When 3C-carborundum (+2.25% (110) biaxial strain, out-of-plane dimension fixed) is calculated with GGA-PBE, the lowest optical phonon at the zone centre (negative if imaginary) is 723.9 cm⁻¹, the mean electronic relative permittivity is 7.102 and the long-wavelength refractive index (mean over directions) is 2.665. Experiment gives unstrained SiC (3C, F-43m) an electronic permittivity of 6.38 (infrared transmission) and a refractive index of 2.64 (at 620 nm, 293 K).

We ran r²SCAN on PtPdGeSi (space group P21/m, #11) and found that its density of states within about 0.2 eV of the Fermi level is 0.256 states/eV per atom.

We ran vdW-DF-cx on AlCu (space group P4/mmm, #123) (biaxially strained by +0.75% in the (001) plane) and found that its calculated band gap is 0.00 eV. In the lab, unstrained AlCu (body-centered orthorhombic) shows a band gap of 0 eV (metallic, no gap).

When a sheet of GeSb2S4 is calculated with GGA-PBEsol (remark: doubtful), the electron affinity is 6.14 eV.

When InAlO3 (space group R32) is calculated with LDA (remark: doubtful: it includes the strain energy of another functional's geometry), the energy of formation is -2.50 eV per atom.

We ran r²SCAN on Li5TaO5 (space group C2/m, #12) and found that its calculated smallest direct gap is 4.360 eV.

When HfSnI8 (space group P2, #3) is calculated with r²SCAN, the calculated band gap is 0.69 eV.

When Zr4C3N (space group R-3m, #166) (biaxially strained by -1.5% in the (0001) plane) is calculated with vdW-DF2, the volume is 13.4 Å³ per atom.

When dicobalt boride (Co2B) (space group I4/mcm, #140) is calculated with GGA-PBEsol, the net moment is 0.58 μB per atom. As measured, Co2B (I4/mcm) has a saturation moment per atom of 0.507 μB (printed per 3d atom).

When Ga2Al4PAs5 (space group P3m1, #156) is calculated with GFN1-xTB (tight binding), the bulk modulus is 64 GPa.

We ran r²SCAN on Li (space group Im-3m) and found that its volume is 21.2 Å³ per atom. Measurements on it find a volume of 21.61 Å³/atom (293 K, diffraction).

We ran PBE+U on NaCrVO5 (space group Pmn21, #31) and found that its lattice constant a is 3.669 Å, its lattice constant b is 5.173 Å and its lattice constant c is 11.22 Å.

We ran GGA-PBEsol on RuGe (space group Pm-3m, #221) (in the unit cell of RuSi) and found that its bulk modulus is 362 GPa.

When Cd5S3Se2 (space group I-4m2) is calculated with LDA (remark: doubtful: it includes the strain energy of another functional's geometry), the energy of formation is -0.60 eV per atom.

We ran LDA on SmTe (space group P63/mmc) (started as NiAs type) and found that its volume is 31.7 Å³ per atom.

When SnGeO2 (space group P4/nmm, #129) (uniaxial [110] strain of +1%) is calculated with rev-vdW-DF2, the energy relative to the unstrained cell is 0.848 meV/atom and the uniaxial stress, positive in tension is 1.897 GPa.

When Ba2TiSnO6 (space group Pmm2) (+1.6% uniaxial strain along [001]) is calculated with HSE, the calculated smallest direct gap is 4.043 eV.

When magnesium metastannate (MgSnO3) (space group R32, #155) (uniaxial [11-20] strain of -2.4%) is calculated with LDA, the volume is 10.9 Å³ per atom.

We ran GFN1-xTB (tight binding) on Si5GeN8 (space group Pm, #6) (uniaxial [010] strain of -2.4%) and found that its hole mass (harmonic mean over directions) is 1.911 m_e, its energy relative to the unstrained cell is 6.758 meV/atom and its uniaxial stress, positive in tension is -7.863 GPa.

When Ca2PbF6 (space group P-3m1, #164) (biaxially strained by +1% in the (11-20) plane) is calculated with GGA-PBE, the lattice constant a is 4.034 Å, the lattice constant c is 9.935 Å, the density is 4.809 g/cm³, the mean distance to the nearest neighbour is 2.396 Å, the shortest distance from Pb to its first shell of neighbours is 2.524 Å and the longest distance from Pb to its first shell of neighbours is 2.656 Å.

We ran GGA-PBE on Ga5AlN4P2 (space group P3m1, #156) and found that its density of states within about 0.4 eV of the Fermi level is 0.065 states/eV per atom.

We ran GGA-PBE on Sn5SSe2Te2 (space group Imm2, #44) (biaxially strained by +1% in the (100) plane) and found that its volume is 30.6 Å³ per atom.

When InGa3Al2N6 (space group Cm) (+0.5% biaxial strain in the (001) plane) is calculated with PET-MAD-S 1.6 (machine-learned potential), the energy relative to the unstrained cell is 0.600 meV/atom and the mean in-plane stress, positive in tension is 1.673 GPa.

When a two-dimensional (2D) nanosheet of In3GaTe4 is calculated with GGA-PBE, the hole mass (harmonic mean over directions) is 2.860 m_e.

We ran rigid-ion Morse (force field) on TiSiO4 (space group C2) and found that its volume is 14.0 Å³ per atom.

When TaNbP2 (space group Imm2) (+1% uniaxial strain along [100], other dimensions held) is calculated with GGA-PBEsol (remark: doubtful: the k-mesh, or the interpolation on it, may be too coarse; without LO-TO splitting), the top optical phonon is 396 cm⁻¹.

When MgCdTe2 (space group R3m, #160) (biaxially strained by +1.5% in the (0001) plane) is calculated with GGA-PBEsol, the lattice constant a is 4.647 Å, the lattice constant c is 22.06 Å, the density is 4.733 g/cm³, the mean distance to the nearest neighbour is 2.803 Å, the shortest distance from Te to its first shell of neighbours is 2.793 Å and the longest distance from Te to its first shell of neighbours is 2.833 Å.

When zinc monoselenide (ZnSe) (space group Fm-3m, #225) is calculated with r²SCAN, the density of states within about 0.2 eV of the Fermi level is 0.253 states/eV per atom and the mean Fermi velocity is 4.450 10⁵ m/s.

We ran GGA-PBEsol on CsCl-type ThBi and found that its bulk modulus is 82 GPa.

When Rb2ClBr (space group P4/mmm, #123) (+3% (001) biaxial strain, out-of-plane dimension fixed) is calculated with GW (G₀W₀@PBE), the calculated smallest direct gap is 6.436 eV.

We ran WC on LaRu2BiO6 (space group R32, #155) and found that its volume is 12.1 Å³ per atom.

When HfGeO4 (space group Cmmm) is calculated with GGA-PBE, the mean electron mass is 0.36 electron masses.